DFT results

| Crystal | Symmetry | System | experimental value | Functional | Remark | Result |
|---|---|---|---|---|---|---|
| Ni2GeSi | Pmm2, No. 25 | - | - | GGA-PBE | - | E_form -0.31 eV per atom |
| Mg4H7F | Amm2, No. 38 | uniaxially strained by -1% along [010] | - | PET-MAD-S 1.6 (machine-learned potential) | - | volume 10.1 Å³ per atom |
| wurtzite ZnS | P63mc, No. 186 | - | band gap 3.91 eV (2H, 2 K, gap at Gamma) | HSE06@PBE | - | theoretical E_g 3.23 eV |
| Ba3NbTi2O9 | P4/mmm, No. 123 | - | - | LAK | doubtful | N(E) within ~0.4 eV of E_F 0.193 states/eV per atom |
| cubic BaTiO3 | - | biaxial ε_∥ = +2.4%, (001) plane | unstrained BaTiO3 (Pm-3m): band gap 3.41 eV (thermal gap from high-temperature equilibrium conductivity (above 600 C), conductivity minimum vs PO2) | GW (G₀W₀@LDA) | - | theoretical E_g 2.89 eV |
| ScInN2 | P4/mmm | - | - | SevenNet-0 (machine-learned potential) | - | relative energy E_rel (reference: C2/m ordering) 2.905 meV per atom |
| Li2SrSnS4 | I-42m | at 1 GPa | - | r²SCAN | without LO-TO splitting | top zone-centre optical mode 375 1/cm |
| GaN | P63/mmc, No. 194 | - | GaN (phase not stated): band gap 3.4 eV (direct, approximate) | HSE06@PBE | - | theoretical E_g 2.30 eV |
| Hf4CN3 | R-3m, No. 166 | - | - | SevenNet-0 (machine-learned potential) | - | volume 11.9 Å³ per atom |
| Mn2SSe | R-3m, No. 166 | alternating spin-up and spin-down (10-10) planes | - | r²SCAN | - | largest atomic spin magnetic moment 4.353 μB |
| Bi2RuAlO6 | Fm-3m, No. 225 | - | - | PW91 | - | N(E) within ~0.2 eV of E_F 0.431 states/eV per atom; DOS spin polarization near E_F -23.04 % |
| HfNbB4 | P6/mmm, No. 191 | - | - | LAK | - | E_form -0.86 eV per atom |
| YScAlInN4 | Cm, No. 8 | - | - | DFT-LDA | - | hole effective mass (harmonic mean over directions) 0.641 mₑ |
| Ba2SrTi3O9 | P4/mmm, No. 123 | uniaxially strained by -1% along [001] | - | MACE-MPA-0 (machine-learned potential) | - | elastic strain energy 0.959 meV per atom; σ (uniaxial, tension positive) -2.433 GPa |
| InGa2N3 | I-4m2, No. 119 | uniaxially strained by -1% along [001] | - | PBE0@PBE | - | theoretical smallest direct gap 2.456 eV |
| GeSi2N4 | Pm, No. 6 | biaxial ε_∥ = -2.4%, (001) plane | - | GGA-PBEsol | - | unit-cell parameter a 7.571 Å; b-axis lattice constant 2.896 Å; lattice parameter c 7.840 Å; ρ 4.078 g/cm3; average nearest-neighbour interatomic distance 1.740 Å; minimum distance from N to its nearest neighbors 1.718 Å |
| Sc7InN8 | C2/m, No. 12 | under uniaxial strain of +2.25% in the [010] direction, other dimensions fixed | - | DFT-LDA | - | electron effective mass 0.28 mₑ |
| rock-salt TiN | Fm-3m, No. 225 | - | volume 9.51 Å³/atom (diffraction) | DFT-LDA | - | volume 9.1 Å³ per atom |
| Zn3SSeTe | P3m1, No. 156 | - | - | Stillinger-Weber (force field) | - | volume 23.9 Å³ per atom |
| TlInP2 | R3m, No. 160 | - | - | PBE+D4 | - | wavenumber of the lowest-lying optical phonon at the Brillouin zone centre (negative if imaginary) 40.67 1/cm |
| Na2BiSbO4 | P1, No. 1 | - | - | MACE-MPA-0+D3(BJ) (machine-learned potential) | - | bulk modulus 48 GPa |
| HfTi2MoSi8 | Pm | - | - | r²SCAN | - | E_form -0.42 eV per atom |
| Mo3Al5 | Pmmm, No. 47 | lattice parameters set to Ti3Al5 values | - | GGA-PBEsol | - | N(E) within ~0.2 eV of E_F 0.889 states/eV per atom |
| V2N | P42/mnm | - | V2N (P-31m): formation enthalpy -264.5 kJ/mol (298 K) | MACE-MPA-0 (machine-learned potential) | - | E_form -0.98 eV per atom |
| Cr6CdGe | Pm-3, No. 200 | biaxial ε_∥ = -1.6%, (001) plane | - | MACE-MPA-0 (machine-learned potential) | - | elastic strain energy 6.967 meV per atom; ⟨σ_∥⟩ (tension positive) -5.783 GPa |
| Zr2MoN3 | P-3m1, No. 164 | under uniaxial strain of -2.4% in the [0001] direction, other dimensions fixed | - | PET-OMat-S (machine-learned potential) | - | elastic strain energy 8.544 meV per atom; σ (uniaxial, tension positive) -10.50 GPa |
| Si5GeN8 | Pm | +1.5% biaxial strain in the (001) plane | - | GFN1-xTB (tight binding) | - | hole effective mass (harmonic mean over directions) 1.816 mₑ; elastic strain energy 5.110 meV per atom; ⟨σ_∥⟩ (tension positive) 4.661 GPa |
| Pb2SeTe | P-4m2, No. 115 | - | PbSe0.5Te0.5 (alloy, Fm-3m): band gap 0.3 eV (300 K, optical gap) | HSE | - | theoretical E_g 0.49 eV |
| NiAs-type BaO | - | uniaxially strained by -2.4% along [1-100] | unstrained BaO (NaCl type, Fm-3m): smallest direct gap 3.98 eV (single crystal, 2 K, direct gap at X point) | AM05 | - | theoretical smallest direct gap 2.395 eV |
| GeReS2Se2 | P3m1 | - | - | DFT-LDA | - | N(E) within ~0.2 eV of E_F 0.695 states/eV per atom; DOS spin polarization near E_F 48.29 %; largest atomic spin magnetic moment 0.569 μB |
| Ca2TiBiO6 | Fm-3m | - | - | DFT-LDA | - | volume 13.2 Å³ per atom |
| CoNi3O4 | Cmmm, No. 65 | uniaxially strained by +1% along [001] | - | GGA-PBE | - | theoretical E_g 0.00 eV |